First-principles data

Within r²SCAN, Zr3TiPt4Pd8 [No. 139] is found to have a V/N of 15.8 Å^3/atom.
Within rev-vdW-DF2, V3S2Te4 [No. 156] is found to have a V/N of 22.5 Å^3/atom.
RuPd2NiSi4 [No. 6] (-0.5% uniaxial strain along [010]) was studied in r²SCAN, where its V/N equals 13.7 Å^3/atom.
Within AM05, Pt2Si3 [P-3m1] is found to have a V/N of 15.6 Å^3/atom.
Fe2P-type Pd2Si (+0.75% uniaxial strain along [11-20]) was studied in PBEsol, where its V/N equals 13.9 Å^3/atom. Experimentally, unstrained Pd2Si (P-62m) has a volume of 13.94 Å³/atom (diffraction).
MnTe [No. 166] was studied in PBEsol, where its V/N equals 22.7 Å^3/atom. Measurements on MnTe (P63/mmc) find a volume of 25.70 Å³/atom (300 K, diffraction).
Within PBEsol, SrCuZnAs2 [F222] (F222 order) is found to have a V/N of 19.8 Å^3/atom.
NiGeO3 [Cmcm] was studied in r²SCAN, where its V/N equals 9.4 Å^3/atom.
Within r²SCAN, Ta3CoAu2Zn6 [Cmmm] (remark: not the ground state) is found to have a V/N of 15.2 Å^3/atom.
Within LDA, YIrFeB2 [I-4m2] is found to have a V/N of 12.6 Å^3/atom.
Al2Ge2TeSe [No. 10] was studied in rev-vdW-DF2, where its V/N equals 26.6 Å^3/atom.
Within GFN1-xTB (tight binding), Co3Si [P63/mmc] (+3% uniaxial strain along [1-100]) is found to have a V/N of 10.6 Å^3/atom.
Ba2Mn2O5 [No. 123] was studied in r2SCAN-L (remark: not the ground state), where its V/N equals 14.0 Å^3/atom.
GdY3Ti4O12 [No. 6] was studied in r²SCAN (remark: not the ground state), where its V/N equals 11.6 Å^3/atom.
Within PET-MAD-S 1.6+D3(BJ) (machine-learned potential), In4GaAlAs6 [No. 8] (-1.6% biaxial strain in the (001) plane) is found to have a V/N of 25.5 Å^3/atom.
Within SG4, Hf6CuTe2 [No. 189] is found to have a V/N of 20.1 Å^3/atom.